Hf5TiC2N4 in P-3m1, neutral Hf vacancy (site 2 of 3), 36-atom cell / SG4 / density of electronic states g(E) within roughly 0.4 eV on either side of the Fermi level: 0.197 states/eV per atom
Ba2SiO2S2 in P21/m, (010) surface, 9.1 Å film / PBEsol / E_vac − E_CBM: 2.41 eV
CsCl-type cobalt monosilicide, Pd_Co center, site fraction 1/16 / SevenNet-0 (machine-learned potential) / energy of substitution: 0.37 eV
SrCa₅Se₆ in C2/m, monoclinic, (010) face, 6.3 Å thick film / HSE06 / surface energy per unit area: 0.92 J/m²
HfMoSn₂Se₈, Ga_Sn center in a sheet, site fraction 1/6 / PBEsol (remark: doubtful: the cells may differ in a second way, such as a distortion that only some of them made, so their differences needn't come from the stated change) / density of electronic states g(E) within roughly 0.4 eV on either side of the Fermi level: 0.400 states/eV per atom
NbV2S6 in P-31m / LDA (remark: doubtful: it includes the strain energy of another functional's geometry) / mixing enthalpy with respect to P-3m1 VS₂ and P-3m1 NbS₂: 28.70 meV/atom
Hf₃Si₂ in P4/mbm, tetragonal, Al_Si center, site fraction 1/12 / HSE06 / density of electronic states g(E) within roughly 0.4 eV on either side of the Fermi level: 0.524 states/eV per atom
Ni3ZnO7 in R-3, N substituting for O (next to 3 Ni), 1 in 28 / PBEsol / total spin magnetic moment of the cell: 1 μB / largest single-site spin moment (m_max): 0.330 μB
Sr₈Ag in I4/mmm, tetragonal, (101) face, 8.4 Å thick film / r²SCAN / theoretical E_gap: 0.00 eV
ZrRuSi in Cc, monoclinic, V_Zr⁰ center (9-fold site), cell size N_atoms = 36 / r²SCAN / density of electronic states g(E) within roughly 0.4 eV on either side of the Fermi level: 0.390 states/eV per atom
Bi₂InS₄Cl in C2/m, monoclinic, (010) face, 7.8 Å thick film / r²SCAN / ionisation energy: 6.54 eV
MgF2 in Pbcn / HSE06 / cell volume per atom: 10.8 Å³ per atom; vs experiment: MgF2 (P42/mnm): volume = 10.73 Å³/atom (diffraction)
Nb₃WAl₂C₂ in P3m1, trigonal, Wᵢ⁰ center, 32-atom cell, chemical potentials of the pure elements / HSE06 (remark: doubtful: it includes the strain energy of another functional's geometry) / energy of formation: 3.45 eV
FeCo5Al6 in Cmmm, (010) surface, 12.0 Å film / WC / density of electronic states g(E) within roughly 0.2 eV on either side of the Fermi level: 0.735 states/eV per atom
NiGe (nickel germanide) in P4/nmm, tetragonal / r²SCAN+rVV10 / density of electronic states g(E) within roughly 0.2 eV on either side of the Fermi level: 0.291 states/eV per atom / ⟨vF⟩: 6.392 10⁵ m/s
Ba2YPd3Sb4 in C222 / r²SCAN / unit-cell parameter a: 6.720 angstrom / b: 6.728 angstrom / c lattice constant: 11.80 angstrom
Pt₃Cu₂ in R-3m, rhombohedral, Pt_Cu⁰ center, cell size N_atoms = 35 / SCAN+rVV10 / density of electronic states g(E) within roughly 0.4 eV on either side of the Fermi level: 0.788 states/eV per atom
ordered PbSnSe₁.₅Te₀.₅ in Pmmm, orthorhombic, Te_Sn⁰ center, 32-atom cell, chemical potentials of the pure elements / PBEsol (remark: doubtful) / energy of formation: 1.26 eV
La₂PdAgGe₂ in P-6m2, hexagonal / SevenNet-l3i5 (machine-learned potential) / frequency of the lowest Γ-point optical mode (negative values denote imaginary frequencies): -34.19 1/cm
Ag2ZnSnS4 in I-42m / PBEsol / unit-cell parameter a: 5.477 angstrom / c lattice constant: 11.87 angstrom; vs experiment: a = 5.786, c = 10.829 Å (pirquitasite, stannite type)
Ca₂IrZn₆ in P-3m1, trigonal / HSE06 / formation energy: -0.30 eV atom⁻¹
Y₅Co₂Si in Fmmm, orthorhombic, Hf_Y center (5-fold site), site fraction 1/20 / optB88-vdW (remark: doubtful: it includes the strain energy of another functional's geometry) / energy of substitution: 0.15 eV
CaBiBS₄ in C2/m, monoclinic, 2D sheet, 2-layer slab / r²SCAN+D3(BJ) / ionisation energy: 6.18 eV
Ir₅CoAl₄ in P4/mmm, tetragonal, (110) face, 4.2 Å thick film / HISS / theoretical E_gap: 0.00 eV
Y₃Rh₂Sn, thin (101)-oriented layer, ~10 Å thick, indexed on the ordered crystal's axes, outermost Rh replaced by Co / BLYP / theoretical E_gap: 0.00 eV
ordered Hg₀.₄Zn₀.₆S₀.₄Te₀.₆ in Imm2, orthorhombic, (010) face, 4.2 Å thick film / MS0 / ionisation energy: 4.73 eV
Ti2CrCo in P4/mmm / LDA / density of electronic states g(E) within roughly 0.2 eV on either side of the Fermi level: 0.939 states/eV per atom / ⟨vF⟩: 2.601 10⁵ m/s
Y3ScO in Pm-3m / r²SCAN+SOC / density of electronic states g(E) within roughly 0.4 eV on either side of the Fermi level: 1.157 states/eV per atom
Ag₂HgGeSe₂Te₂ in Fmm2, orthorhombic / PET-OMAD-S (machine-learned potential) / GH: 11.46 GPa / Hill-averaged Young's modulus: 31.81 GPa / νH: 0.388 / polycrystalline longitudinal elastic wave velocity vl: 3.095 km/s / transverse sound velocity vt of the polycrystalline aggregate: 1.322 km/s / ΘD (elastic): 145.5 K
Ni₃Au₂CuSn₆ in P-3m1, trigonal / PBEsol / elastic stiffness constant C33: 176.9 GPa / elastic stiffness constant C44: 61.33 GPa / νH: 0.338 / polycrystalline longitudinal elastic wave velocity vl: 4.086 km/s / transverse sound velocity vt of the polycrystalline aggregate: 2.022 km/s / ΘD (elastic): 255.0 K
La₃Ni₂O₆ (La326) in I4/mmm, tetragonal, S_O center (4-fold site), site fraction 1/18 / PBEsol / density of electronic states g(E) within roughly 0.4 eV on either side of the Fermi level: 0.533 states/eV per atom / spin polarisation in the vicinity of the Fermi level: -23.90 % / total spin magnetic moment of the cell: 2.292 μB / largest single-site spin moment (m_max): 0.348 μB
IrCo₃Si₂ in Pmc2₁, orthorhombic, Si_Ir⁰ center, cell size N_atoms = 24 / PBEsol / density of electronic states g(E) within roughly 0.4 eV on either side of the Fermi level: 0.767 states/eV per atom / spin polarisation in the vicinity of the Fermi level: -7.34 % / total spin magnetic moment of the cell: 2.527 μB / largest single-site spin moment (m_max): 0.439 μB